Calculated properties

When tetragonal Cd2InSbO2 in #139 is calculated with PBEsol, the mass per unit volume is 7.411 g/cm³, the mean distance to the closest neighbouring atom is 2.380 angstrom, the unit-cell parameter a is 4.340 angstrom, the lattice constant c is 11.74 angstrom and the average nearest-neighbor distance at the 4-coordinate Sb site is 3.069 angstrom. We ran r2SCAN on trigonal Sc2InN3 in #164 (uniaxial strain ε = -2% along [0001]) and found that its unit-cell parameter a is 3.245 angstrom, its lattice constant c is 7.664 angstrom, its mass per unit volume is 5.862 g/cm³, its mean distance to the closest neighbouring atom is 2.252 angstrom, its smallest first-neighbour distance of scandium is 2.235 angstrom and its longest Sc bond length in the first coordination shell is 2.264 angstrom. When orthorhombic Cs2MnSe2 in #72 (lattice parameters set to Cs2MnTe2 values) is calculated with r2SCAN, the conduction-band effective mass is 0.26 m_0. When antifluorite K2PtBr6 is calculated with PBE (remark: without LO-TO splitting), the highest optical phonon frequency at Γ is 225 1/cm. Experiment gives it a highest zone-centre phonon of 251 cm⁻¹ (cubic, powder, infrared and INS). We ran PBE on rhombohedral BAlAsSb in #160 (remark: without LO-TO splitting) and found that its highest optical phonon frequency at Γ is 586 1/cm. When RbSr3AsSe2 in P4/mmm is calculated with PBEsol, the atomic volume is 36 Å³/atom. We ran PBEsol on a two-dimensional crystal of AlSe and found that its ionization potential (IP) is 5.9 eV. We ran LDA on cubic Pt2CuAu in #225 (remark: doubtful: it includes the strain energy of another functional's geometry) and found that its ΔH_f is 0.1 eV atom⁻¹. We ran PW91 on tetragonal ordered Na0.4Li0.6F in #139 (remark: doubtful) and found that its orientationally averaged effective hole mass (harmonic average) is 3.362 m_0. When a sheet of SbOBr is calculated with rev-vdW-DF2, the ionization potential (IP) is 7.0 eV. We ran PBE on tetragonal LaCuTi2O6 in #123 and found that its ΔH_f is -2.7 eV atom⁻¹. We ran PBE on HT-clinoenstatite MgSiO3 (uniaxial strain ε = +1% along [001]) and found that its atomic volume is 11 Å³/atom. In experiments on unstrained MgSiO3 (Pbca), the volume is 10.39 Å³/atom (diffraction). When orthorhombic ordered Ta0.5Nb0.5O2 in #65 (at 6 GPa) is calculated with PBEsol, the atomic volume is 11 Å³/atom. We ran MACE-MPA-0+D3(BJ) (machine-learned potential) on tetragonal ordered HfSn0.5Si0.5O4 in #119 and found that its polycrystalline shear modulus in the Voigt-Reuss-Hill approximation is 57.79 GPa, its polycrystalline Young's modulus (Hill) is 158.5 GPa, its second-order elastic constant C11 is 323.8 GPa, its second-order elastic constant C12 is 116.9 GPa, its second-order elastic constant C13 is 141.4 GPa and its second-order elastic constant C33 is 429.9 GPa. When WP in F-43m (at 10 GPa) is calculated with AM05, the DOS near E_F (about ±0.2 eV) is 1.304 states/eV per atom and the relative enthalpy ΔH (vs. WC-type) is 1490 meV atom⁻¹. When a sheet of NiO is calculated with MS2 (remark: doubtful: the run may have ended in a false, metastable or unconverged electronic or spin state), the DOS near E_F (about ±0.2 eV) is 0.624 states/eV per atom, the spin polarization near the Fermi level is -45.76 % and the maximum site-projected spin moment is 0.945 μ_B. We ran PBE on orthorhombic ordered NbW0.5Mo0.5 in #35 and found that its unit-cell parameter a is 3.227 angstrom, its length of lattice vector b is 4.583 angstrom, its lattice constant c is 9.148 angstrom, its mass per unit volume is 11.43 g/cm³, its mean distance to the closest neighbouring atom is 2.750 angstrom and its smallest first-neighbour distance of molybdenum is 2.706 angstrom. We ran PBE on tetragonal Fe5Co4Pt2Ni3 in #99 (uniaxial strain ε = +3% along [001]) and found that its unit-cell parameter a is 2.848 angstrom, its lattice constant c is 20.89 angstrom, its mass per unit volume is 10.60 g/cm³, its mean distance to the closest neighbouring atom is 2.466 angstrom, its smallest first-neighbour distance of platinum is 2.652 angstrom and its longest Pt bond length in the first coordination shell is 3.100 angstrom. When monoclinic InCu3O2 in #3 is calculated with PBE (remark: doubtful), the unit-cell parameter a is 4.650 angstrom, the smallest first-neighbour distance of indium is 2.416 angstrom and the longest In bond length in the first coordination shell is 2.564 angstrom. We ran PBEsol on cubic MnS2 in #227 (uniaxial strain ε = -0.75% along [111]) and found that its DOS near E_F (about ±0.4 eV) is 0.400 states/eV per atom, its spin polarization near the Fermi level is -9.24 %, its maximum site-projected spin moment is 2.621 μ_B, its energy difference ΔE with respect to the unstrained lattice is 0.198 meV atom⁻¹ and its uniaxial normal stress (compression negative) is -0.478 GPa. Measurements on unstrained MnS2 (pyrite, Pa-3) find an ordered moment of 5 μB (for Mn). When hexagonal NaFeN in #186 (+1% biaxial strain parallel to (10-10), zero out-of-plane strain) is calculated with PET-OMat-S+D3(BJ) (machine-learned potential), the lowest zone-centre optic mode frequency (negative when imaginary) is 51.72 1/cm. When tetragonal CsMnBi in #129 (lattice parameters set to RbMnBi values) is calculated with r2SCAN, the net magnetization is 0.0 μB per atom. We ran PBE on trigonal TaZrN2 in #156 and found that its atomic volume is 14 Å³/atom. When orthorhombic HfNb3O8 in #71 is calculated with MACE-MPA-0 (machine-learned potential), the incompressibility is 224 GPa.